DFT results

Li2EuGeS4 (space group I-42m) by PBEsol → formation energy -1.3 eV/atom
bismuth zinc oxyborate (space group Pba2) by BLYP → bulk modulus 78 GPa
calcia, single point on the r2SCAN geometry by evGW0 → calculated least direct gap 7.28 eV [experiment: smallest direct gap 6.88 eV (NaCl type, single crystal, 2 K, direct gap at X point)]
alpha-KLuW by PBE0 → volume 13 Å³/atom [experiment: volume 12.78 Å³/atom (293 K, diffraction)]
Cr5Ge3 (space group I4/mcm) by PBE → spin moment of Cr 1.59 μB
α-manganese monoarsenide (space group P63/mmc) by SCAN → magnetic moment 1.8 μB/atom [experiment: saturation moment per atom 1.7 μB (NiAs type, 0 K)]
cobalt difluoride (space group P42/mnm) by revTPSS → spin moment of Co 2.56 μB [experiment: ordered moment 2.57 μB (for Co, at a low temperature)]
c-Zr3N4 (space group I-43d) by MS2 → formation energy -1.6 eV/atom
chalcopyrite copper indium ditelluride by vdW-DF2 → isotropic shear modulus 15.5 GPa, isotropic Young's modulus 40.2 GPa, isotropic Poisson's ratio 0.299, elastic constant C11 46.1 GPa, elastic constant C12 27.5 GPa, elastic constant C13 26.7 GPa [experiment: Young's modulus 64 GPa (chalcopyrite, ultrasound), Poisson's ratio 0.313]
CsCuS6 (space group P-1) by rev-vdW-DF2 → lattice constant a 7.081 Å, lattice constant b 10.682 Å, lattice constant c 11.181 Å, cell angle α 74.62 degrees, cell angle β 86.99 degrees, cell angle γ 78.41 degrees
distorted rutile molybdenum(IV) oxide by RPBE → lattice constant a 5.618 Å, lattice constant b 4.926 Å, lattice constant c 5.705 Å, cell angle β 120.26 degrees [experiment: a = 4.86, c = 2.79 Å (distorted rutile, rutile-type subcell of distorted form, on the paper's own axes)]
rock salt magnesium sulphide, single point on the r2SCAN geometry by r2SCAN with independent particles and HSE06's gap, at 589 nm → refractive index 2.32, birefringence 0.000 [experiment: refractive index 2.271 (B1, at 589 nm)]
PbFeO(BO3) (space group Pnma) by r2SCAN+rVV10 (remark: in its own antiferromagnetic order) → magnetic moment 0.0 μB/atom
monoclinic zinc diarsenide by optB88-vdW → volume 24 Å³/atom [experiment: volume 23.29 Å³/atom (diffraction)]
spinel disodium tungstate by LAK → volume 13 Å³/atom [experiment: volume 13.59 Å³/atom (298 K, diffraction)]
MnGa4 (space group Im-3m) by PBEsol → lattice constant a 5.511 Å [experiment: a = 5.596 Å (cubic PtHg4 type, 300 K, powder X-ray diffraction)]
AgVO2(IO3)2 (space group Pccn) by PBE0 → formation energy -0.8 eV/atom
kyawthuite (bismuth antimonate) by r2SCAN+rVV10 → static dielectric constant 20 [experiment: static permittivity 20.1 (powder, dielectric measurement at 1 MHz)]
yellow-phase CsSnI3 (space group Pnma) by vdW-DF2 → volume 49 Å³/atom [experiment: volume 43.59 Å³/atom (300 K, diffraction)]
NaCl-type ytterbium monotelluride by SCAN → bulk modulus 41 GPa [experiment: bulk modulus 46 GPa]
tetragonal dimolybdenum nitride by BEEF-vdW → volume 12 Å³/atom [experiment: volume 11.76 Å³/atom (diffraction)]
CdSb-type zinc monoantimonide by optB86b-vdW → volume 25 Å³/atom [experiment: volume 24.41 Å³/atom (diffraction)]
Mg3Sb2 (space group P-3m1) by MS2 → formation energy -0.4 eV/atom [experiment: formation enthalpy -300.1 kJ/mol]
cubic BZO (space group Pm-3m), single point on the r2SCAN geometry by QSGW with the vertex → calculated band gap 5.9 eV [experiment: band gap 5.3 eV (cubic perovskite)]